Computed values

LiAlSnS4 [Imma] by rev-vdW-DF2 => density 3.37 g/cm³, energy above competing phases 3 meV/atom
chalcopyrite CuGaTe2 [I-42d] by Boltzmann equation in the hybrid HSE06 => share of the lattice thermal conductivity that is tunnelling between modes at 300 K by the Boltzmann equation in HSE06 1.30 %, ratio of the best direction's lattice thermal conductivity to the worst's at 300 K by the Boltzmann equation in HSE06 1.05, lattice thermal conductivity in HSE06 at 300 K in the worst direction 9.80 W/(m K), mean width of the phonons, as a share of their frequency, at 300 K by the Boltzmann equation in HSE06 1.06 %, mean lattice thermal conductivity at 300 K by the Boltzmann equation in HSE06 9.93 W/(m K); vs experiment: thermal conductivity = 6.7 W/(m K) (300 K, less the electrons' part, lattice part)
HgIn2Se4 [I-4], (101) surface by r2SCAN+rVV10 => surface energy 0.5 J/m2
Chevrel-phase NdMo6S8 by r2SCAN+rVV10 => spin polarisation of the current, negative for the minority spin 0.00 %, root-mean-square Fermi velocity 2.03 10⁵ m/s, lowest plasma frequency of any direction 1.13 eV, resistivity times mean free path 46.5 10⁻¹⁶ Ω m², resistivity times mean free path, along the best axis 24.5 10⁻¹⁶ Ω m², resistivity times mean free path, along the worst axis 84.6 10⁻¹⁶ Ω m²
orthorhombic AgBF4 (silver(I) tetrafluoroborate) [Pnma] by r2SCAN+rVV10 => energy of formation -2.5 eV/atom
monoclinic Na2CN2 (sodium cyanamide) [C2/m] by r2SCAN meta-GGA => lattice thermal conductivity along a at 300 K by the Boltzmann equation in r2SCAN 5.41 W/(m K), lattice thermal conductivity along b at 300 K by the Boltzmann equation in r2SCAN 5.64 W/(m K), lattice thermal conductivity along c at 300 K by the Boltzmann equation in r2SCAN 4.44 W/(m K), free path beyond which half of the heat is carried at 300 K by the Boltzmann equation in r2SCAN 7.0 nm, mean lattice thermal conductivity with one isotope of each element at 300 K by the Boltzmann equation in r2SCAN 5.36 W/(m K), share of the heat-carrying phonons' scattering that is by four-phonon collisions at 300 K by the Boltzmann equation in r2SCAN 33.4 %
tetragonal Zn2GeTe4 [I-4] by HSE06 hybrid DFT => calculated band gap 1.1 eV
BeZnSn2Sb4 [I-4] by Boltzmann equation in r2SCAN => ratio of the best direction's lattice thermal conductivity to the worst's at 300 K by the Boltzmann equation in r2SCAN 1.11, lattice thermal conductivity in its worst direction at 300 K by the Boltzmann equation in r2SCAN 13.29 W/(m K), mean width of the phonons, as a share of their frequency, in r2SCAN at 300 K 0.6 %, mean lattice thermal conductivity at 300 K by the Boltzmann equation in r2SCAN 14.25 W/(m K)